Simulation summary

Compound  Space group  System  Theory  Remark  Result  measured
L12 MnNi3  Pm-3m  +1% uniaxial strain along [001]  DFT-HSE06  -  volume 11.6 Å³ per atom  unstrained MnNi3 (Pm-3m): volume 11.60 Å³/atom (diffraction)
Ga1 O1 Se2 Y1  P4/nmm  lattice fixed to that of YInOSe2  MACE-MPA-0 (machine-learned potential)  -  wavenumber of the lowest-lying optical phonon at the Brillouin zone centre (negative if imaginary) -103.6 cm^-1  -
Mo1 N1 Zr1  P31m  -  DFT (LDA)  doubtful: it includes the strain energy of another functional's geometry  formation energy from the elements -1.12 eV per atom  -
Co1 F6 Na1  R-3  -  BLYP  -  volume 13.8 Å³ per atom  -
Au3TaTe4  P-43m  on the lattice of Ag3TaTe4  DFT-HSE06  -  theoretical VBM–CBM gap 1.57 eV  -
Ir1 Sb1 Zr1  F-43m  -  DFT-r2SCAN  -  formation energy from the elements -1.13 eV per atom  -
Ba2 C2 Te1  C2/m  -  DFT-r2SCAN  -  hole eff. mass (directional harmonic avg.) 0.755 m_e  -
Ag2 Co1 S4 Sn1  I-42m  -0.8% (100) biaxial strain  DFT-HSE06  -  c-axis lattice parameter 12.05 angstrom; D_calc 4.724 g/cm3; avg. NN distance r_NN 2.406 angstrom; shortest bond length from S to its first coordination sphere 2.345 angstrom; distance from S to its farthest first-shell neighbor 2.554 angstrom; (100) out-of-plane strain 1.152 %  -
RaZrO3  Pm-3m  -  DD-r2SCANH  -  theoretical min. direct gap 5.702 eV  -
Hf1 Mg1 O4 Zn1  Cm  -  PBEsol+U  -  conduction-band effective mass 0.41 m_e  -
ordered Na0.5Li1.5S  P-4m2  -  DFT-r2SCAN  -  formation energy from the elements -1.43 eV per atom  -
At1 H2 Na3  I4/mmm  -  r2SCAN+rVV10  -  formation energy from the elements -0.67 eV per atom  -
S6 Sn2 Ti1  C2/m  -  r2SCAN+rVV10  -  formation energy from the elements -0.88 eV per atom  -
ordered Sc0.2Al0.4Ga0.4N  R3m  -  MACE-MPA-0 (machine-learned potential)  -  C44 11.95 GPa; Voigt-Reuss-Hill Poisson ratio ν_VRH 0.371; longitudinal acoustic velocity (polycrystalline average) 7.031 km/s; S-wave velocity of the polycrystalline material 3.181 km/s; θ_D^el 468.3 K  -
Co1 Mn1 P4  P2/m  -  TM  -  D(E) averaged from about 0.2 eV below to about 0.2 eV above E_F 0.203 states/eV per atom; DOS spin polarization near E_F -36.30 %; max. atomic spin moment m_s 0.572 Bohr magnetons  -
TiTaC2  P4mm  -  DFT (LDA)  -  D(E) averaged from about 0.4 eV below to about 0.4 eV above E_F 0.299 states/eV per atom  -